DFT results

Task: estimate the DFT-HSE06 result for ZnO2 (zinc peroxide) [Pa-3].
Answer: computed VBM–CBM gap 4.47 eV
In experiments on ZnO2 (Pa-3), the band gap is 4.6 eV (nanostructure, optical absorption).

Q: What does HSEsol give for Cd16 Hg8 Mg8 Se31 Te1 [Cm]?
A: The computed E_g^SOC is 1.36 eV, the calculated density is 5.77 g/cm³ and the signed distance to the hull of all other phases (positive above) is 19 meV atom⁻¹.

Task: estimate the DFT-HSE06 result for C5H3O5N3 [Pna21].
Answer: computed VBM–CBM gap 3.24 eV

Task: estimate the PET-MAD, by classical dynamics at 300 K result for Sc4NiAg3 [P4/mmm] (temperature: 1200).
Answer: linear CTE at 300 K (MD, universal potential) 15.7 ×10⁻⁶ K⁻¹

Q: What does DFT-r2SCAN give for a neutral Ta vacancy in TaNiGe [Pnma] (Ta-rich)?
A: The E_f is 1.93 eV.

Q: What does r²SCAN+rVV10 give for Ba3Ge2Se7 [P21/c]?
A: The K_0 is 33 GPa.

Q: What does DFT-PBEsol give for VCr2C2 [Cmcm]?
A: The K_0 is 316 GPa.

Q: What does DFT-r2SCAN give for the (10-11) surface of InSiO3 [P-31m]?
A: The surface energy is 1.07 J/m2.